Computed values

Formula & Symmetry & experiment & Functional & Remark & Theoretical band gap [eV] \\
\hline
Ir3In2GaB & Amm2 & - & DFT (r2SCAN) & - & 0.00 \\
RbBaPt4 & F-43m & - & DFT (PBE) & - & 0.00 \\
scandium oxyhydroxide (ScO(OH)) & Cmc21, no. 36 & - & DD-r2SCANH & - & 7.79 \\
Ag2SiO3 & P212121 & - & hybrid DFT (HSE06) & - & 2.02 \\
Cs2Mg2(SO4)3 & P63, no. 173 & - & DD-r2SCANH with spin-orbit coupling & - & 9.72 \\
sodium yttrium chloride (Na3YCl6) & C2, no. 5 & - & r2SCAN+rVV10 & - & 5.55 \\
Ag2WTe4 & I-42m & - & hybrid DFT (HSE06) & - & 0.98 \\
Ba2PdBi & Fm-3m, no. 225 & - & DFT (r2SCAN) & - & 0.00 \\
AgAuS2 & C2/m, no. 12 & - & hybrid DFT (HSE06) & - & 0.64 \\
SrIr2Si2 & I4/mmm, no. 139 & - & DFT (PBE) & - & 0.00 \\
B-vanadium pentoxide & C2/c, no. 15 & V2O5 (orthorhombic Pmmn): optical gap = 2.08 eV (powder, 300 K, UV-vis diffuse reflectance) & hybrid DFT (HSE06) & - & 2.64 \\
vacancy-ordered double perovskite cesium titanium iodide & - & optical gap = 1.02 eV (powder, indirect optical onset) & hybrid DFT (HSE06) & - & 1.79 \\
defect chalcopyrite zinc aluminum selenide & - & band gap = 3.52 eV (13 K, optical energy gap) & hybrid DFT (HSE06) & - & 3.36 \\
MgNiF6 & R-3, no. 148 & - & DD-r2SCANH & - & 6.39 \\
barium hydride fluoride (BaHF) & P-62m, no. 189 & - & hybrid DFT (HSE06) & - & 4.53 \\
AgAl5Se8 & F-43m, no. 216 & - & hybrid DFT (HSE06) & - & 1.39 \\
LaFeH7 & R3m, no. 160 & - & hybrid DFT (HSE06) & - & 3.36 \\
CaYSi4N7 & P63, no. 173 & - & DD-r2SCANH with spin-orbit coupling & - & 5.19 \\
ZrSnS4 & P2/m & - & HSE06+D3 & - & 0.59 \\
Th(HPO3)2 & P-3m1, no. 164 & - & DD-r2SCANH with spin-orbit coupling & - & 9.04 \\
Ba2ScGaO5 & Imma, no. 74 & - & DFT (LDA) & - & 2.87 \\
Th3O4NF & P3m1, no. 156 & - & hybrid DFT (HSE06) & - & 4.43 \\
sodium beryllate (Na2BeO2) & P21/c, no. 14 & - & hybrid DFT (HSE06) & - & 4.48 \\
MgO & Fm-3m & band gap = 7.8 eV & DFT (r2SCAN) & - & 5.73 \\
3R-molybdenum disulfide & - & - & r2SCAN+D4 & - & 1.03 \\
SmSc(BO3)2 & R-3, no. 148 & - & hybrid DFT (HSE06) & 4f levels left out & 6.56 \\
RbPmF4 & P4/mmm, no. 123 & - & DFT (r2SCAN) & 4f levels left out & 6.91 \\
lead bromide iodide (PbIBr) & P-3m1, no. 164 & - & hybrid DFT (HSE06) & - & 3.15 \\
Li2MgCl4 & Imma & - & TASK & - & 8.57 \\
Li2ZrI6 & R-3, no. 148 & - & hybrid DFT (HSE06) & - & 2.57 \\
CdBeF4 & I41/amd & - & hybrid DFT (HSE06) & - & 7.39 \\
mercuric chloride (HgCl2) & P-3m1, no. 164 & HgCl2 (Pnma): band gap = 4.4 eV & hybrid DFT (HSE06) & - & 3.21 \\